Compound & Space group & Case & measured & Method & Remark & Result \\
\hline
MoWO$_6$ & P4/nmm & - & - & PBEsol & - & V/N 13.9 Å³/atom \\
NbZr$_3$N$_4$ & Cmmm & - & - & revPBE & - & theoretical bandgap energy 0.00 eV \\
GaScN$_2$ & R$\bar{3}$m & +0.5% isotropic strain within the (10$\bar{1}$0) plane & - & PBE & - & E$_{strain}$ 0.517 meV/atom; average of the two in-plane principal stresses (tension taken as positive) 1.694 GPa \\
TaC & P6$_3$/mmc & - & TaC (Fm-3m): formation enthalpy = -142.7 kJ/mol (298.15 K) & revPBE & - & E$_{form}$ -0.48 eV atom⁻¹ \\
PtTiSi$_2$ & Pmmm & - & - & PBE & - & V/N 14.5 Å³/atom \\
Nb$_3$TaS$_4$Se$_4$ & P3m1 & +1.2% isotropic strain within the (0001) plane & - & PBE+D3(BJ) & - & lattice strain perpendicular to the (0001) planes -0.611 % \\
rhombohedral LiPTe₂ & R3m, #160 & - & - & PET-MAD-S 1.6 (machine-learned potential) & - & frequency of the lowest Γ-point optical mode (negative values denote imaginary frequencies) 38.53 cm⁻¹ \\
Ti$_3$HfO$_8$ & P2/m & - & - & SCAN & doubtful: it includes the strain energy of another functional's geometry & E$_{form}$ -3.51 eV atom⁻¹ \\
Al$_3$Cu & P4/mmm & - & - & r2SCAN & - & V/N 14.6 Å³/atom \\
alpha-Al2O3 & R-3c & - & formation enthalpy = -1675.7 kJ/mol (α) & RPBE & doubtful: it includes the strain energy of another functional's geometry & E$_{form}$ -2.73 eV atom⁻¹ \\
CuAgS & Cmcm & -3.6% isotropic strain within the (010) plane & unstrained CuAgS (room-temperature orthorhombic (beta), Cmc21): band gap = 1.25 eV (powder, 300 K, diffuse reflectance) & WC & - & theoretical bandgap energy 0.00 eV \\
La2Ag2Ti3O10 & I4/mmm & at 2.5 GPa & La2Ag2Ti3O10 (I4/mmm) at ambient pressure: volume = 12.43 Å³/atom (diffraction) & LDA & - & V/N 11.6 Å³/atom \\